DFT results

## RhAgCu2 [P4/mmm]
PBE results
D(E) averaged from about 0.2 eV below to about 0.2 eV above EF: 0.602 states/eV per atom
mean magnitude of the group velocity on the Fermi surface: 4.583 10⁵ m/s

## CaIr2 [Fd-3m], on the lattice of SrIr2
vdW-DF2 results
D(E) averaged from about 0.2 eV below to about 0.2 eV above EF: 1.200 states/eV per atom

## InB2P2As [P3m1]
PBEsol results
D(E) averaged from about 0.2 eV below to about 0.2 eV above EF: 0.213 states/eV per atom
Voigt–Reuss–Hill shear modulus: 41.71 GPa
modulus of elasticity (Hill average): 109.2 GPa
single-crystal elastic constant C11: 145.2 GPa
single-crystal elastic constant C12: 28.19 GPa
single-crystal elastic constant C13: 85.18 GPa

## Ta [Im-3m], ε_biax = -1% in the (001) plane
PBE results
D(E) averaged from about 0.2 eV below to about 0.2 eV above EF: 1.344 states/eV per atom
mean magnitude of the group velocity on the Fermi surface: 5.898 10⁵ m/s
Drude ħω_p (rms average over x, y and z): 8.784 eV
basal-plane Drude plasma energy ħω_p: 8.857 eV
Drude plasma frequency for light polarized along c: 8.636 eV
orientation-averaged ρλ product: 4.261 10⁻¹⁶ Ω m²
experiment: unstrained Ta (Im-3m): plasma energy = 7.2 eV (295 K, Drude fit), plasma energy = 6.2 eV

## SrZn5 [P6/mmm], on the lattice of LaZn5
LDA (VWN) results
D(E) averaged from about 0.2 eV below to about 0.2 eV above EF: 0.386 states/eV per atom

## B2 CoAl, uniaxially strained by +2% along [001]
optB86b-vdW results
D(E) averaged from about 0.2 eV below to about 0.2 eV above EF: 0.434 states/eV per atom
Drude ħω_p (rms average over x, y and z): 4.016 eV
basal-plane Drude plasma energy ħω_p: 3.882 eV
Drude plasma frequency for light polarized along c: 4.271 eV
orientation-averaged ρλ product: 16.23 10⁻¹⁶ Ω m²
basal-plane resistivity scaling figure of merit (ρ0λ): 19.01 10⁻¹⁶ Ω m²

## B1 SiC
PBE+D3 results
D(E) averaged from about 0.2 eV below to about 0.2 eV above EF: 0.144 states/eV per atom

## ordered Ti0.5Hf0.5C [P4/mmm]
r2SCAN results
D(E) averaged from about 0.2 eV below to about 0.2 eV above EF: 0.128 states/eV per atom
Voigt–Reuss–Hill shear modulus: 188.9 GPa
modulus of elasticity (Hill average): 451.8 GPa
single-crystal elastic constant C11: 498.0 GPa
single-crystal elastic constant C12: 130.3 GPa
single-crystal elastic constant C13: 111.8 GPa

## ordered Ta0.5Nb0.5B [P4/mmm]
r2SCAN results
D(E) averaged from about 0.2 eV below to about 0.2 eV above EF: 0.186 states/eV per atom
mean magnitude of the group velocity on the Fermi surface: 5.498 10⁵ m/s

## Heusler ScAu2Al, in the ScAu2In lattice
PBEsol results
D(E) averaged from about 0.2 eV below to about 0.2 eV above EF: 0.473 states/eV per atom
mean magnitude of the group velocity on the Fermi surface: 6.995 10⁵ m/s

## LaPt5 [P6/mmm]
WC+SOC results
D(E) averaged from about 0.2 eV below to about 0.2 eV above EF: 0.696 states/eV per atom

## γ-CuTi-type ZrAg, uniaxially strained by +3.6% along [110]
PBEsol results
D(E) averaged from about 0.2 eV below to about 0.2 eV above EF: 0.571 states/eV per atom
mean magnitude of the group velocity on the Fermi surface: 4.603 10⁵ m/s
Drude ħω_p (rms average over x, y and z): 4.425 eV
orientation-averaged ρλ product: 13.19 10⁻¹⁶ Ω m²
energy difference ΔE with respect to the unstrained lattice: 11.09 meV atom⁻¹
σ_uniaxial (tensile > 0): 5.003 GPa

## LaAl2Ge2 [P-3m1]
r2SCAN results
D(E) averaged from about 0.2 eV below to about 0.2 eV above EF: 0.349 states/eV per atom
Drude ħω_p (rms average over x, y and z): 4.362 eV
basal-plane Drude plasma energy ħω_p: 5.180 eV
Drude plasma frequency for light polarized along c: 1.848 eV
orientation-averaged ρλ product: 18.65 10⁻¹⁶ Ω m²
basal-plane resistivity scaling figure of merit (ρ0λ): 13.55 10⁻¹⁶ Ω m²

## ZrWAlC [P6_3mc], in the NbWAlC lattice
WC results
D(E) averaged from about 0.2 eV below to about 0.2 eV above EF: 0.452 states/eV per atom

## YB6 [Pm-3m], ε_biax = +4.5% in the (001) plane
LAK results
D(E) averaged from about 0.2 eV below to about 0.2 eV above EF: 0.129 states/eV per atom

## antiperovskite Ti3InC
LDA results
D(E) averaged from about 0.2 eV below to about 0.2 eV above EF: 0.668 states/eV per atom

## face-centered cubic Pt, at a pressure of 6 GPa
PBEsol results
D(E) averaged from about 0.2 eV below to about 0.2 eV above EF: 1.745 states/eV per atom
mean magnitude of the group velocity on the Fermi surface: 4.463 10⁵ m/s
Drude ħω_p (rms average over x, y and z): 9.084 eV
orientation-averaged ρλ product: 3.396 10⁻¹⁶ Ω m²
experiment: Pt (Fm-3m) at ambient pressure: plasma energy = 5.15 eV (Drude fit by eye to infrared optical constants)

## WMoSi [F-43m], in the WRuSi lattice
PW91 results
D(E) averaged from about 0.2 eV below to about 0.2 eV above EF: 0.696 states/eV per atom
mean magnitude of the group velocity on the Fermi surface: 5.301 10⁵ m/s

## Zr2CN [P4/mmm]
r2SCAN results
D(E) averaged from about 0.2 eV below to about 0.2 eV above EF: 0.230 states/eV per atom
mean magnitude of the group velocity on the Fermi surface: 8.717 10⁵ m/s

## TiTa2Al [P4/mmm], in the TiW2Al lattice
PBE results
D(E) averaged from about 0.2 eV below to about 0.2 eV above EF: 1.012 states/eV per atom
mean magnitude of the group velocity on the Fermi surface: 2.943 10⁵ m/s

## rock-salt TaC
PBEsol results
D(E) averaged from about 0.2 eV below to about 0.2 eV above EF: 0.313 states/eV per atom
mean magnitude of the group velocity on the Fermi surface: 9.623 10⁵ m/s
Drude ħω_p (rms average over x, y and z): 8.293 eV
orientation-averaged ρλ product: 6.961 10⁻¹⁶ Ω m²
experiment: plasma energy = 7.9 eV (fit to optical phase data)

## RuAl [P-6m2]
PBEsol results
D(E) averaged from about 0.2 eV below to about 0.2 eV above EF: 0.554 states/eV per atom
mean magnitude of the group velocity on the Fermi surface: 6.027 10⁵ m/s
Drude ħω_p (rms average over x, y and z): 7.240 eV
basal-plane Drude plasma energy ħω_p: 5.198 eV
Drude plasma frequency for light polarized along c: 10.16 eV
orientation-averaged ρλ product: 7.843 10⁻¹⁶ Ω m²

## hcp Hf
PBEsol results
D(E) averaged from about 0.2 eV below to about 0.2 eV above EF: 0.797 states/eV per atom
Drude ħω_p (rms average over x, y and z): 4.238 eV
basal-plane Drude plasma energy ħω_p: 4.146 eV
Drude plasma frequency for light polarized along c: 4.415 eV
orientation-averaged ρλ product: 13.61 10⁻¹⁶ Ω m²
basal-plane resistivity scaling figure of merit (ρ0λ): 15.17 10⁻¹⁶ Ω m²

## fcc Pd
rVV10 results
D(E) averaged from about 0.2 eV below to about 0.2 eV above EF: 2.283 states/eV per atom
mean magnitude of the group velocity on the Fermi surface: 2.672 10⁵ m/s
Voigt–Reuss–Hill shear modulus: 40.14 GPa
modulus of elasticity (Hill average): 111.2 GPa
single-crystal elastic constant C11: 190.1 GPa
single-crystal elastic constant C12: 147.4 GPa
experiment: shear modulus = 43 GPa (polycrystal), Young's modulus = 123 GPa (polycrystal, 293 K), C11 = 234.1 GPa (0 K, adiabatic), C12 = 176 GPa (cubic, single crystal, 298 K, adiabatic)